Computed values

When Ni₆CuGa₅ in Cmmm, orthorhombic is calculated with r2SCAN, the interband ε2 (3 eV) is 7.8 and the interband ε2 (5 eV) is 11.

We ran r2SCAN on KPaGeO₅ in C2/c, monoclinic and found that its hole mass (at 3° from c) is 1.1 m_e, its hole mass (at 3° from the normal to the bc plane) is 12 m_e and its hole mass (along b) is 22 m_e.

We ran r2SCAN on Sc₂O₃ (scandium(III) oxide) in R-3c, rhombohedral and found that its gap slope with pressure is 15.3 meV/GPa, its theoretical gap slope with log volume is -2.86 eV, its theoretical least direct gap slope with log volume is -3.34 eV and its hydrostatic bulk modulus is 187 GPa. Experiment gives Sc2O3 (Ia-3) a bulk modulus of 189 GPa (powder, equation of state).

When LaNi4Cu in P-6m2 is calculated with r2SCAN, the interband ε2 (0.5 eV) is 57, the interband ε2 (0.75 eV) is 48, the interband ε2 (1 eV) is 47, the interband ε2 (1.25 eV) is 40, the interband ε2 (1.5 eV) is 35 and the interband ε2 (2 eV) is 22.

We ran r2SCAN on La3Rh4Zn4 in Immm and found that its reflectance (450 nm) is 58 %, its reflectance (550 nm) is 60 %, its reflectance (633 nm) is 61 % and its reflectance (650 nm) is 61 %.

When Li₃Pu₂Cl₈ in P-1, triclinic is calculated with r2SCAN, the site moments (Pu) is 5.08 μB.

We ran r2SCAN on HfCuZn₄ in P4/mmm, tetragonal and found that its wavelength (dip in reflectance) is 510 nm and its reflectance (dip in reflectance) is 51 %.

When Fr₂Te in Fm-3m, cubic is calculated with r²SCAN+rVV10, the energy above hull is 24 meV/atom, the density is 5.23 g/cm³ and the formation energy with spin-orbit coupling is -1.159 eV/atom.